1. HfGe [Pnma]: PET-OMat-S (machine-learned potential) average volume per atom 18.6 Å^3/atom
2. Au2CuSnTe4 [I-42m]: PET-MAD-S 1.6 (machine-learned potential) average volume per atom 30.4 Å^3/atom
3. InAl3As3Sb [Amm2]: r2SCAN meta-GGA average volume per atom 25.8 Å^3/atom
4. Au2Al2C3 [R3m]: AM05 average volume per atom 13.3 Å^3/atom
5. MnHfSb2 [P-3m1]: HSE12 average volume per atom 24.3 Å^3/atom
6. PuGe3 [Pm-3m]: PET-OMat-S (machine-learned potential) (remark: not the ground state) average volume per atom 17.8 Å^3/atom
7. ordered InP0.2Sb0.8 [I-4], at 3 GPa: PET-OMat-S (machine-learned potential) average volume per atom 32.1 Å^3/atom
8. CsLaS2 [R-3m]: r2SCAN meta-GGA average volume per atom 32.9 Å^3/atom
9. Ti6Ga2O [Fm-3m]: HSE06 hybrid DFT average volume per atom 14.6 Å^3/atom
10. La2ScInO6 [C2/m]: HSE06 hybrid DFT average volume per atom 13.6 Å^3/atom
11. β-RbCuC2: DFT-LDA average volume per atom 23.0 Å^3/atom [measured: volume 24.47 Å³/atom (diffraction)]
12. Mg2ZnP2 [Ibam]: PET-OMat-S (machine-learned potential) average volume per atom 18.4 Å^3/atom
13. TaSe5 [Cmcm], -1% biaxial strain in the (100) plane: r2SCAN+D3(BJ) average volume per atom 24.3 Å^3/atom
14. NbTaCu2Al4 [C2]: MACE-MPA-0 (machine-learned potential) average volume per atom 15.3 Å^3/atom
15. rock-salt GeSe, at 2 GPa: DFT-LDA average volume per atom 20.4 Å^3/atom [measured: GeSe (Pnma) at ambient pressure: volume 22.57 Å³/atom (diffraction)]
16. C6H6N2O5 [P21/c]: CHGNet 0.3.0+D3(BJ) (machine-learned potential) average volume per atom 9.6 Å^3/atom [measured: volume 10.14 Å³/atom (150 K, diffraction)]
17. W2Co3PtNi2 [Pmm2], +0.75% uniaxial strain along [001]: HSE06 hybrid DFT average volume per atom 12.0 Å^3/atom
18. Bi3SbSe2Te4 [Pm]: BEEF-vdW average volume per atom 34.9 Å^3/atom
19. SmAgGe [Cmc21]: DFT (PBEsol) average volume per atom 21.9 Å^3/atom
20. RbTmO2 [R-3m]: MACE-MPA-0 (machine-learned potential) average volume per atom 17.0 Å^3/atom [measured: volume 16.57 Å³/atom (diffraction)]
21. Sr3Ga3Ge2TaO14 [P321], +1% biaxial strain in the (0001) plane: DFT (PBEsol) average volume per atom 13.6 Å^3/atom
22. Mg2AlBiO6 [R3], -0.8% biaxial strain in the (0001) plane: MACE-MPA-0 (machine-learned potential) average volume per atom 11.0 Å^3/atom
23. InGa2NSb2 [Cm]: r2SCAN meta-GGA average volume per atom 23.4 Å^3/atom
24. Hf2In2C [R-3m], +3% biaxial strain in the (0001) plane: PET-OMat-S (machine-learned potential) average volume per atom 20.7 Å^3/atom